N2H8AtCl [F-43m, no. 216] by BEEF-vdW → computed band gap 3.44 eV
intermetallic TaNi6Sn [P4/mmm, no. 123] by PBEsol → lowest optical phonon at the zone centre (negative if imaginary) 116.2 cm⁻¹
La2Rh4NiPdB2 [I4/mmm], -1.5% uniaxial strain along [001] by rev-vdW-DF2 → density of states within about 0.2 eV of the Fermi level 0.149 states/eV per atom
intermetallic Sc2CuIn [P4/mmm, no. 123] by LDA (remark: doubtful: it includes the strain energy of another functional's geometry) → formation energy -0.40 eV per atom
GaAlN2 (gallium aluminum nitride) [P3m1, no. 156] by PBEsol on HSE06 bands + SOC → electron mobility at 300 K (mean over directions) 1138 cm²/(V s), electron mobility at 300 K (in the basal plane) 1222 cm²/(V s), electron mobility at 300 K (along c) 970.5 cm²/(V s), electron mobility at 300 K (in the strained plane, on average) 1096 cm²/(V s), electron mobility at 300 K (normal to the strained plane) 1222 cm²/(V s), hole mobility at 300 K (mean over directions) 42.90 cm²/(V s); vs measured: Al0.5Ga0.5N (alloy, P63mc): electron mobility = 33.6 cm²/(V s) (film, doped, 1.4e+18 carriers per cm³, 295 K, Hall mobility, van der Pauw Hall effect), electron mobility = 74 cm²/(V s) (film, 4.4e+18 carriers per cm³, n-type, Si-In co-doped); Al0.5Ga0.5N (alloy, wurtzite, P63mc): hole mobility = 2.7 cm²/(V s) (film, 2.2e+17 carriers per cm³, p-type, Mg-doped, on AlN/sapphire template)
Ti2GaB6 (titanium gallium boride) [R-3m, no. 166] by vdW-DF-cx → density of states within about 0.2 eV of the Fermi level 0.200 states/eV per atom
BaCuAs2 (barium copper arsenide) [Cmcm, no. 63], (001)-plane biaxial strain: -1.5%, cell clamped out of plane by HSE06 → density of states within about 0.2 eV of the Fermi level 0.224 states/eV per atom
LiCuTe (lithium copper telluride) [F-43m, no. 216] by PBEsol → bulk modulus 54 GPa
MgCd5ZnTe7 (magnesium cadmium zinc telluride) [R3m, no. 160] by PBEsol → lowest optical phonon at the zone centre (negative if imaginary) 16.43 cm⁻¹
Sr2RuAlO6 (strontium ruthenium aluminum oxide) [Fm-3m, no. 225], under biaxial strain of +1% in the (001) plane by PBEsol (remark: not the ground state) → volume 11.4 Å³ per atom
CuAl2-type Ta2Ni [I4/mcm] by r2SCAN → volume 15.5 Å³ per atom; vs measured: volume = 15.69 Å³/atom (diffraction)
LaNiGe3 [I4mm] by r2SCAN → lowest optical phonon at the zone centre (negative if imaginary) 102.2 cm⁻¹
In4AlP4As [Imm2, no. 44], (010)-plane biaxial strain: +3%, cell clamped out of plane by LDA → computed smallest direct gap 0.191 eV
AgTe2S [Cm] by PBEsol → density of states within about 0.2 eV of the Fermi level 0.389 states/eV per atom, mean Fermi velocity 5.097 10⁵ m/s, shear modulus (Hill average) 13.42 GPa, Young's modulus (Hill average) 36.54 GPa, Drude plasma energy (mean over directions) 3.592 eV, resistivity times mean free path, ρλ (mean over directions) 22.95 10⁻¹⁶ Ω m²
Sr4As2ClBr [P2/m] by rev-vdW-DF2 → formation energy -1.73 eV per atom
intermetallic LiLaCoAl2 [P4/mmm, no. 123] by r2SCAN → volume 19.3 Å³ per atom
Ga4AlAs2P3 [Imm2] by HSE06 → volume 21.4 Å³ per atom
Zr7Cr [Cmmm], on the lattice of Ta7Cr by SevenNet-0 (machine-learned potential) (remark: without LO-TO splitting) → highest zone-center phonon 188 cm⁻¹
BaSrRu4P4 [Cmmm] by r2SCAN → mean distance from Sr to its 22 nearest neighbours 3.639 Å
RbNaHgF6 [P312], on the lattice of CsNaHgF6 by HISS+SOC (remark: doubtful) → computed band gap 1.48 eV
Mg2Cd3Te5 [R3m], -2% biaxial strain in the (10-10) plane by PBEsol → volume 33.2 Å³ per atom
SiGe [R3m, no. 160] by LDA → computed band gap 0.50 eV; vs measured: Si0.5Ge0.5 (alloy, amorphous): optical gap = 1.43 eV (film, hydrogenated a-Si,Ge:H, about 50 at.% Ge, magnetron sputtered, Tauc plot)
BaAgAuGa2 [Imm2] by vdW-DF2 → formation energy -0.52 eV per atom
HfTi2Te6 (hafnium titanium telluride) [P-31m, no. 162] by HSE06+D3(BJ) → elastic constant C33 71.42 GPa, elastic constant C44 31.44 GPa, Poisson's ratio (Hill average) 0.189